Calculated properties

| Compound | Space group | Case | Method | Remark | Result | experimental value |
|---|---|---|---|---|---|---|
| AsTaF₈ | No. 65 | pressurized to 1.5 GPa | PBE+D3(BJ) | - | longest Ta bond length in the first coordination shell 1.953 Å; (V − V_0)/V_0 -8.447 % | - |
| SnVTi₂Se₈ | No. 164 | -2.4% (0001) biaxial strain | DFT-LDA | - | net magnetization 0.07 μ_B/atom | - |
| Hg₂Zn₂Se₃Te | No. 6 | +2.4% uniaxial deformation along [100], cell otherwise fixed | PET-OMAD-S (machine-learned potential) | - | elastic strain energy 4.589 meV atom⁻¹; longitudinal stress in uniaxial tension (+) or compression (−) 2.237 GPa | - |
| CaSnZr2O6 | Pmm2 | - | WC | doubtful: it relaxed to a cell whose proportions differ from the given one's by over 8% | calculated band gap 2.86 eV | - |
| C | - | ultrathin sheet | PET-OMAD-S (machine-learned potential) | without LO-TO splitting | maximum zone-center phonon frequency (no LO-TO splitting) 1575 cm^-1 | - |
| YSc2N3 | P-3m1 | -1% uniaxial strain along [0001] | DFT (PBEsol) | without LO-TO splitting | maximum zone-center phonon frequency (no LO-TO splitting) 616 cm^-1 | - |
| SnMgO₂ | No. 99 | at the lattice parameters of CdSnO₂ | PBE+D3(BJ) | - | calculated minimum vertical band gap 1.811 eV | - |
| WHf₄C₅ | No. 166 | uniaxial [0001] strain of +1.6% | DFT (PBEsol) | - | lattice constant a 3.200 Å; unit-cell parameter c 40.04 Å; density 13.43 g/cm³; average nearest-neighbor distance ⟨d_NN⟩ 2.264 Å; shortest C–neighbor distance in the first coordination shell 2.213 Å; longest C bond length in the first coordination shell 2.309 Å | - |
| Cd₂SrAs₂ | No. 164 | uniaxial [1-100] strain of +2% | optB88-vdW | doubtful: the differences between the cells may be largely numerical noise or rounding | lowest zone-center optical phonon frequency (negative if imaginary) 56.24 cm^-1 | - |
| Ruddlesden-Popper Ba2ZrO4 | I4/mmm | - | DFT (PBE) | - | lattice constant a 4.225 Å; unit-cell parameter c 13.57 Å; density 5.895 g/cm³; average nearest-neighbor distance ⟨d_NN⟩ 2.273 Å; shortest Zr–neighbor distance in the first coordination shell 2.112 Å; longest Zr bond length in the first coordination shell 2.129 Å | a = 4.205, c = 13.587 Å (diffraction) |
| ZnCoBa₂S₄ | No. 123 | - | DFT (PBEsol) | doubtful | net magnetization 0.20 μ_B/atom | - |
| NbTa₃O₁₀ | No. 38 | pressurized to 3 GPa | DFT (PBEsol) | without LO-TO splitting | maximum zone-center phonon frequency (no LO-TO splitting) 1025 cm^-1 | - |
| HfGeO₄ | No. 88 | - | DFT (PBE) | - | lowest zone-center optical phonon frequency (negative if imaginary) 133.6 cm^-1 | - |
| ZnMn₂Sr₂Sb₃ | No. 107 | - | SevenNet-0 (machine-learned potential) | - | lowest zone-center optical phonon frequency (negative if imaginary) -33.03 cm^-1 | - |
| In₂Ni₃Cu | No. 187 | +0.5% (0001) biaxial strain | DFT (PBEsol) | - | lattice constant a 5.111 Å; unit-cell parameter c 4.106 Å; density 8.388 g/cm³; average nearest-neighbor distance ⟨d_NN⟩ 2.491 Å; shortest In–neighbor distance in the first coordination shell 2.556 Å; longest In bond length in the first coordination shell 2.566 Å | - |
| ε-CoSi | - | +1.2% (001) biaxial strain | DFT (PBEsol) | - | density 6.748 g/cm³; average nearest-neighbor distance ⟨d_NN⟩ 2.302 Å; shortest Co–neighbor distance in the first coordination shell 2.302 Å; longest Co bond length in the first coordination shell 2.722 Å; relative change in the (001) interplanar spacing -0.892 % | unstrained CoSi (B20, P213): density 6.5 g/cm³ |
| HfTiN2 | P4/mmm | +1% biaxial strain in the (100) plane, other dimensions held | WC | - | electronic DOS in a window of about ±0.2 eV centered on the Fermi energy 0.406 states/eV per atom; mean carrier speed at the Fermi energy 7.439 10⁵ m/s | - |
| MnInF₄ | No. 215 | - | DFT (PBEsol) | not the ground state | volume per atom 17.9 Å³ per atom | - |
| AlB₅N₆ | No. 189 | uniaxial [1-100] strain of +1.5% | GFN1-xTB (tight binding) | - | elastic strain energy 3.809 meV atom⁻¹; longitudinal stress in uniaxial tension (+) or compression (−) 7.925 GPa | - |
| B11 CuTi | - | - | r²SCAN+rVV10 | - | volume per atom 14.0 Å³ per atom | volume 14.22 Å³/atom (diffraction) |
| GeSiO₄ | No. 65 | - | GW (G0W0@PBE) | - | calculated band gap 5.19 eV | - |
| GeBi₂Te₄ | - | ultrathin sheet | DFT (PBE) | doubtful | ionization potential 5.25 eV | - |
| CoLiO₂ | No. 123 | - | r2SCAN meta-GGA | - | net magnetization 0.78 μ_B/atom | - |
| ZnCdTe₂ | No. 115 | -1.2% (110) biaxial strain | PBE+D3(BJ) | - | electron band mass 0.08 m_e | - |
| LiNaCl₂ | No. 123 | - | TPSS | - | formation energy per atom -1.82 eV/atom | - |
| rutile VO2 | P42/mnm | - | DFT (PBE) | doubtful | formation energy per atom -2.29 eV/atom | formation enthalpy -2.46 eV/atom (tetragonal) |
| tetragonal TlS | No. 140 | pressurized to 4 GPa | HSEsol | - | calculated minimum vertical band gap 1.166 eV | TlS (α-NaFeO2 type, R-3m) at ambient pressure: optical gap 1.0 eV (normal conditions, approximate, optical absorption) |
| AlB2-type YSi₂ | - | (0001) plane strained biaxially by +3%, remaining dimensions unchanged | rSCAN | - | electronic DOS in a window of about ±0.2 eV centered on the Fermi energy 0.587 states/eV per atom; elastic strain energy 21.75 meV atom⁻¹; direction-averaged in-plane stress σ_ip (positive for tension) 5.959 GPa | - |
| HgCd₂Te₃ | No. 156 | - | Stillinger-Weber (force field) | - | G_H 17.98 GPa; E_VRH 47.27 GPa; second-order elastic constant C11 68.69 GPa; second-order elastic constant C12 30.65 GPa; second-order elastic constant C13 28.23 GPa; second-order elastic constant C33 70.98 GPa | - |
| Zn₂SrP₂ | No. 164 | applied [11-20]–[0001] shear of +1.5% | DFT (PBEsol) | doubtful | electron band mass 0.32 m_e | - |
| Bi₂Mn₂Ba | No. 139 | +2.4% (100) biaxial strain | SevenNet-l3i5 (machine-learned potential) | - | elastic strain energy 4.631 meV atom⁻¹; direction-averaged in-plane stress σ_ip (positive for tension) 1.083 GPa | - |
| Al₂AsBi | No. 156 | at the lattice parameters of Al₂AsSb | DFT-LDA | - | second-order elastic constant C44 21.55 GPa; VRH Poisson's ratio 0.326; longitudinal sound speed in the polycrystalline material 4.310 km/s; v_t (polycrystal) 2.190 km/s; Debye temperature from elastic constants 248.2 K | - |